* AgAlSSe (Cc, no. 9), (010) facet, t_film = 12.2 Å: PBEsol surface energy 0.42 J/m2
* ordered PtSe1.5S0.5, isolated sheet: HSE06@PBE ionization energy 6.24 eV
* Na2ScCPO7 (P2_1/m, no. 11), germanium substituting for phosphorus, 1-in-4 replacement: PBE lattice constant a 5.338 Å, lattice constant b 6.802 Å, lattice constant c 9.205 Å, mean distance from the doped site to its 4 nearest neighbours 1.767 Å, change in volume per atom 0.580 %
* CsCl-type KI, (110) facet, t_film = 9.2 Å: PBEsol+D3 (remark: doubtful: it includes the strain energy of another functional's geometry) surface energy 0.26 J/m2; vs observed: KI (Fm-3m): surface energy 0.139 J/m² ((001) face, extrapolated to 0 K, cleavage or contact angle)
* rock-salt HfN (Fm-3m), (001) surface, 15.9 Å film: PBEsol (remark: doubtful: it includes the strain energy of another functional's geometry) surface energy 1.82 J/m2
* ordered Mg0.25Cd0.75S (P2_1/m, no. 11), (010) facet, t_film = 9.5 Å: r²SCAN theoretical band gap 0.35 eV
* ordered InP0.5Sb0.5 (R3m, no. 160), cadmium substituting for indium (next to 1 P and 3 Sb), 7.14% Cd-doped: PBE lattice constant a 4.413 Å, lattice constant c 22.12 Å, mean distance from the doped site to its 4 nearest neighbours 2.723 Å, change in volume per atom -0.647 %
* half-Heusler YPtSb, silver substituting for platinum, 1-in-16 replacement: PBEsol theoretical widest gap near the Fermi level 0.349 eV, theoretical gap between filled and empty levels 0.000 eV; vs observed: undoped YPtSb (F-43m): band gap 0.16 eV (high-temperature resistivity)
* InGaAl4N6 (Cm): LDA theoretical band gap 2.45 eV
* TiSiC2 (P6_3mc, no. 186): PBEsol lowest optical phonon at the zone centre (negative if imaginary) 103.0 cm⁻¹
* GeSi2N4 (P2_1/m, no. 11), (010) facet, t_film = 4.4 Å: PBE0@PBE theoretical smallest direct gap 2.790 eV
* ordered Cd0.5Hg0.5Se0.5Te0.5 (P3m1, no. 156): SevenNet-0 (machine-learned potential) bulk modulus 37 GPa
* Zr3Co2Ni2Si5 (Pmm2, no. 25): r²SCAN density of states within about 0.4 eV of the Fermi level 0.352 states/eV per atom
* cubic ZnTe, (110) facet, t_film = 4.4 Å: SevenNet-l3i5 (machine-learned potential) surface energy 0.17 J/m2; vs observed: surface energy 0.56 J/m² ((110) face, fracture energy, fracture experiments)
* Hf3TaNb2N6 (P3m1): r2SCAN+D3(BJ)-ATM density of states within about 0.4 eV of the Fermi level 0.287 states/eV per atom
* stolzite (PbWO4): PBEsol mean electron effective mass 0.97 m_e
* NbRu2Al (P4/mmm, no. 123): r²SCAN density of states within about 0.4 eV of the Fermi level 0.279 states/eV per atom
* TiSnS4 (P-3m1, no. 164), chlorine substituting for sulfur (next to 3 Sn), 25% Cl-doped: PBE+U theoretical gap between filled and empty levels 0.000 eV
* Ca2NBr (R-3m, no. 166), (11-20) facet, t_film = 7.3 Å: PBE+D4 electron affinity 1.83 eV
* In3PAsSb (Imm2, no. 44), (100) facet, t_film = 6.5 Å: PBEsol electron affinity 4.62 eV
* InGaP2 (Pmn21), (100) surface, 8.0 Å film: PBEsol mean distance to the nearest neighbour 2.383 Å, distance between the film's outermost nuclei 6.628 Å, shortest distance between two atoms 2.320 Å
* HgPBr (Cm), sheet, 1 layer: PET-OMat-S (machine-learned potential) (remark: doubtful: it includes the strain energy of another functional's geometry) formation energy -0.04 eV/atom
* In4Ga2NSb5 (P3m1, no. 156): PBE theoretical band gap 0.00 eV
* Hf3CN2 (P-3m1, no. 164), neutral carbon antisite on the nitrogen site, +0.8% biaxial strain in the (0001) plane (cubic {111}), 24-atom supercell, referenced to the pure elements: PET-OMAD-S (machine-learned potential) formation energy 1.56 eV
* Mn3Ge (P6_3/mmc, no. 194), (0001) facet, t_film = 6.3 Å: PET-OMat-S (machine-learned potential) surface energy 1.59 J/m2
* WC-type MoN (P-6m2, no. 187): PBEsol volume 9.9 Å³/atom; vs observed: MoN (P63mc): volume 10.01 Å³/atom (diffraction)
* alpha-CsPbBr3: HSE03 theoretical band gap 2.26 eV
* Au2Bi (Fd-3m, no. 227), cadmium substituting for gold, 6.25% Cd-doped: AM05 density of states within about 0.4 eV of the Fermi level 0.259 states/eV per atom
* Cd2ZnS3 (P3m1, no. 156), manganese substituting for zinc, 1-in-4 replacement: rev-vdW-DF2 net spin moment of the cell 5 μB, largest spin moment on one atom 4.226 μB
* ordered W0.5Mo0.5C (Pmm2, no. 25), neutral vacant carbon site (next to 4 Mo and 2 W), 32-atom simulation cell: PBEsol (remark: doubtful) density of states within about 0.4 eV of the Fermi level 0.265 states/eV per atom
* Al2WMo3 (P2/m): revTPSS density of states within about 0.4 eV of the Fermi level 0.634 states/eV per atom
* Cu2ZnSiSe4 (I-4): r²SCAN lattice constant a 5.562 Å, lattice constant c 10.93 Å